Pb2SeTe (space group Pmn21, #31) by rev-vdW-DF2 -> calculated band gap 0.46 eV [measured: PbSe0.5Te0.5 (alloy, Fm-3m): band gap = 0.3 eV (300 K, optical gap)]
Y2S3 (yttrium(III) sulfide) (space group Fddd, #70), biaxially strained by +2% in the (001) plane, cell otherwise fixed by HSE06 -> calculated band gap 2.83 eV [measured: unstrained Y2S3 (monoclinic, P21/m): band gap = 2.58 eV]
MgLa2Zn3 (space group P4/mmm), +3% shear strain between [110] and [001] by rev-vdW-DF2 -> calculated band gap 0.00 eV
MgPb2Zn3Te6 (space group P3m1, #156) by HSE12s -> calculated band gap 1.32 eV
TaNbSi3C5 (space group P3m1, #156), -1% axial strain in the [1-100] direction by BEEF-vdW -> calculated band gap 0.00 eV
Fe2ZnAl (space group I4/mmm, #139), NM calculation by WC -> calculated band gap 0.00 eV
MgZr3Ir2NiZn2 (space group Amm2, #38) by HSE03+SOC -> calculated band gap 0.00 eV
MoRh3Al2 (space group P4/mmm, #123), -1.5% axial strain in the [001] direction by PBEsol -> calculated band gap 0.00 eV